BaCo(PO4)F (P212121): theory against experiment

Volume. Calculations give 12.99 Å³/atom with r2SCAN+U+rVV10 and 13.23 Å³/atom with r2SCAN+U. Experiment gives 13.10 Å³/atom (120 K, diffraction).